DFT results

## HfTi [No. 8], neutral V_{Hf} center (site 3 of 3), 36-site supercell
r²SCAN results
remark: doubtful: the average over energy may be far from the value at the Fermi level itself, and can even change the other way
electronic DOS in a window of about ±0.4 eV centered on the Fermi energy: 1.028 states/eV per atom

## δ-MoN [P63mc], In substituting for Mo (site 1 of 2), 1 in 16
GGA-PBEsol results
remark: doubtful: it includes the strain energy of another functional's geometry
substitution energy: 4.11 eV

## orthorhombic tantalum(V) nitride, (001) surface plane, film 20.7 angstroms in thickness
PBE0@PBE results
ionisation energy: 5.83 eV
observed: Ta3N5 (orthorhombic, Cmcm): ionisation energy = 6.2 eV (nanostructure, UPS)

## Cu3Au-type MnNi₃, (111) surface plane, film 4.1 angstroms in thickness
GGA-PBE results
average nearest-neighbour interatomic distance: 2.455 Å
geometric slab thickness excluding atomic radii: 2.267 Å
minimum nearest-neighbour distance: 2.431 Å

## Ca₃Au [No. 62], (010) surface plane, film 9.7 angstroms in thickness
r²SCAN results
electronic DOS in a window of about ±0.2 eV centered on the Fermi energy: 0.816 states/eV per atom

## NbZrCN [No. 123], (110) surface plane, film 4.5 angstroms in thickness
GGA-PBE results
work function: 2.72 eV

## WMoSe₄ [No. 59], 2D form, 1-layer slab
PBE+D3(BJ) results
mh* (harmonic average over directions): 0.550 m_0

## Ga₄SbAs₃ [No. 156], Ge_{Ga} center (site 3 of 4), site fraction 1/16
PBEsol0 results
remark: doubtful
total spin moment ms of the cell: 0.000 Bohr magnetons
largest local spin magnetic moment μ_spin: 0.000 Bohr magnetons

## sodium zinc antimonide [No. 129], (100) surface plane, film 11.0 angstroms in thickness
GGA-PBEsol results
specific surface energy: 0.43 J/m2

## Ba₂ZrPbO₆ [No. 225], neutral Pb_{Ba} center, 40-atom cell, μi = μi(pure element)
GGA-PBEsol results
formation energy: 4.53 eV

## SnSiO₄ [No. 65], Al_{Sn} center, biaxial ε∥ = +1% on (001) ≡ {001}_tet, doping level 1/4
GGA-PBE results
calculated largest eigenvalue gap in the neighborhood of the Fermi level: 2.535 eV
calculated HOMO-LUMO gap: 0.000 eV

## Sb4Se3Te3 [C2/m], (010) surface, 8.3 Å film
HSE results
EA: 3.87 eV

## Cd₆SSe₅ [No. 8]
GGA-PBEsol results
calculated largest eigenvalue gap in the neighborhood of the Fermi level: 0.480 eV
calculated HOMO-LUMO gap: 0.480 eV

## In2GaN3 [P3m1], Zn substituting for In (site 1 of 2), 1 in 8
DFT-LDA results
remark: doubtful
total spin moment ms of the cell: 0.000 Bohr magnetons
largest local spin magnetic moment μ_spin: 0.000 Bohr magnetons

## SiGe [P1], neutral Ge vacancy (site 4 of 4), 32-atom cell, Si-rich
GGA-PBE results
remark: doubtful: it includes the strain energy of another functional's geometry
formation energy: 2.68 eV

## InGaS₃ [No. 155], neutral Liᵢ center, 30-atom cell, μi = μi(pure element)
PET-OMat-S+D3(BJ) (machine-learned potential) results
formation energy: -1.70 eV